Computed values

With DFT-HSE06, we obtain for SrGaP (P3m1) a calculated lowest direct bandgap of 0.822 eV.
Experiment gives GaAl2N3 (alloy, P63mc) a band gap of 4.87 eV (film, optical transmittance and reflectance). With HLE17, we obtain for GaAl₂N₃ (I4/mmm) (at p = 20 GPa) a calculated lowest direct bandgap of 4.549 eV.
With WC, we obtain for Si₅Ge (I4̄m2) a calculated lowest direct bandgap of 0.509 eV.
Measurements on unstrained CuSbS2 (Pnma) find a smallest direct gap of 1.6 eV (300 K, optical absorption). With DFT-HSE06, we obtain for chalcostibite copper antimony disulphide (Pnma) ((100) in-plane biaxial strain of +1.2%) a calculated lowest direct bandgap of 1.480 eV.
When unstrained GaN (P63mc) is measured, the band gap is 3.3 eV (298 K). Calculations on wurtzite gallium mononitride (P6₃mc) (under +4.5% shear between [112̄0] and [11̄00]) with HISS yield a calculated lowest direct bandgap of 3.906 eV.
With TASK, we obtain for KAgF₆ (R3̄m) (at p = 1.5 GPa) a calculated lowest direct bandgap of 1.876 eV.
With DD-PBE0, we obtain for InGa2Al3P6 (Pmm2) a calculated lowest direct bandgap of 2.002 eV.
With DFT-HSE06, we obtain for delafossite CuInO2 (R-3m) (+2.4% shear strain between [0001] and [1-100]) a calculated lowest direct bandgap of 2.646 eV, an E_strain of 0.471 meV atom⁻¹ and a shear stress of 0.458 GPa.
With DFT-HSE06, we obtain for BeZn2Te3 (Imm2) a calculated lowest direct bandgap of 2.844 eV.
Calculations on Cs4RbCuO2Te (P4/mmm) (+3.38% shear strain between [110] and [001]) with HISS yield a calculated lowest direct bandgap of 2.474 eV, an E_strain of 0.732 meV atom⁻¹ and a shear stress of 0.191 GPa.
Calculations on Zn3PI3 (Pm) (-3.6% uniaxial strain along [100]) with HSE03 yield a calculated lowest direct bandgap of 2.789 eV.
With DSH, we obtain for K₂NaIrH₆ (Fm3̄m) a calculated lowest direct bandgap of 5.925 eV.